Computed values

formula, space group, case, method, result, expt.
Ba2FeOsO6, Fm-3m, -, GGA-PBE, formation enthalpy -1.90 eV atom⁻¹, -
Cs3AuO2, Ibam, -, r²SCAN, density 5.83 g/cm3; energy above the convex hull of competing phases 108 meV per atom; crystal binding energy relative to isolated atoms 2.89 eV atom⁻¹, -
ZrBeC, P63/mmc, -, r²SCAN, volume 10.4 Å^3/atom, -
MoOs5Si4, P4/mmm, -, r²SCAN, formation enthalpy -0.27 eV atom⁻¹, -
MgGe2F6, C2/c, -, r²SCAN, volume 19.5 Å^3/atom, -
BaMn3O4, I-42m, -, r²SCAN, volume 14.5 Å^3/atom, -
LiCaAlN2, P21/c, -, r²SCAN, magnetic moment 0.00 μ_B/atom, -
K2VAsO5, Pm, -, HSE, calculated min. direct gap 2.72 eV, -
beta-pearl ash, -, -, r²SCAN, calculated min. direct gap 4.61 eV, -
PbMo6Se6S2, P-1, -, r²SCAN, volume 21.0 Å^3/atom, -
Co3Al3Cr2O12, R3, pair: Al Cr, "PET-OMATPES, in a cluster expansion on structures that the potential relaxed and DFT didn't", anti-site defect concentration at T = 1000 K (MLIP-trained CE) 58.4 %; ordering energy from an MLIP-based cluster expansion 3 meV per atom, -
CaCu4P2, R-3m, -, HSE, density 5.62 g/cm3; energy above the convex hull of competing phases 23 meV per atom, -
VFeCoBe, R-3m, -, r²SCAN, calculated min. direct gap 0.37 eV, -
CsBeSbAs, I4/mmm, -, GGA-PBE, magnetic moment 0.00 μ_B/atom, -
NiCoSe2, P4/nmm, "double counting: fixed, kelvin: 600", "PBEsol+DMFT at 600 K with a fixed double counting, paramagnetic", "calculated paramagnetic-phase band gap from dynamical mean-field theory 0.0 eV; m*/m_band (DMFT) 1.5; DMFT electronic specific heat coefficient per formula unit 17.5 mJ/(mol K²); largest long-time local moment (z component, paramagnetic DMFT) 0.5 Bohr magnetons; largest instantaneous local magnetic moment along one axis from DMFT 1.60 Bohr magnetons", -
NaCaC2N, Cm, -, r²SCAN, thermal pressure coefficient at 300 K (r2SCAN) 2.98 MPa/K, -
boron iodide, P63/m, -, r2SCAN+rVV10, calculated E_gap 2.88 eV, -
yttrium borate, C2221, -, DD-r2SCANH with spin-orbit coupling, calculated E_gap 7.75 eV, -
Ba2AcNbO6, P21/c, -, r²SCAN, volume 16.8 Å^3/atom, -
TlIBr2, R-3m, -, HSE, calculated min. direct gap 2.70 eV; calculated band gap including spin-orbit coupling 2.19 eV, -
hafnium dioxide, C2/m, -, GGA-PBEsol, volume 17.1 Å^3/atom, HfO2 (P21/c): volume 11.53 Å³/atom (diffraction)
CsBaInThTe5, Cmc21, -, r2SCAN+rVV10, density 5.81 g/cm3; crystal binding energy relative to isolated atoms 4.05 eV atom⁻¹, -
Sr6SbAsN2, Fm-3m, spin-restricted, r2SCAN+rVV10, density 4.65 g/cm3; crystal binding energy relative to isolated atoms 3.85 eV atom⁻¹, -
MgOsSi, P4/nmm, -, r²SCAN, volume 16.8 Å^3/atom, -